{"compound": "TeBiCl", "space_group": "P3m1, trigonal", "observed": "TeBiCl (P63mc): band gap 0.77 eV (an absorption edge that doping may raise slightly, at 5 K, by infrared transmission, on thin flakes)", "method": "HSE06+D3", "calculated E_gap [eV]": 1.95}
{"compound": "Sc4AsSe4", "space_group": "C2/m, monoclinic", "method": "r²SCAN", "bulk modulus K [GPa]": 64}
{"compound": "LiSeO4", "space_group": "P-1", "method": "MACE-MPA-0+D3(BJ) (machine-learned potential)", "remark": "without LO-TO splitting", "maximum zone-center phonon frequency (no LO-TO splitting) [1/cm]": 852}
{"compound": "In2MgSe4", "space_group": "I-4, tetragonal", "method": "DFT-LDA", "calculated lowest direct bandgap [eV]": 1.283}
{"compound": "Bi2O3", "space_group": "P-421c", "method": "r²SCAN", "me* [m0]": 0.34}
{"compound": "CaLi2PH", "space_group": "Cmcm, orthorhombic", "method": "r²SCAN", "mean atomic volume [Å³/atom]": 14.9}
{"compound": "NiZr2HfSi4", "space_group": "Pm, monoclinic", "system": "under biaxial strain of -2.25% in the (010) plane, other dimensions fixed", "method": "DFT-LDA", "calculated E_gap [eV]": 0.00}
{"compound": "orthorhombic TiCdO3", "space_group": "Pnma, orthorhombic", "system": "+1.6% strain along [001], no Poisson relaxation", "method": "r²SCAN", "avg. NN distance rNN [Å]": 2.038, "d_min(Ti–first shell) [Å]": 1.976, "longest Ti bond length in the first coordination shell [Å]": 1.988}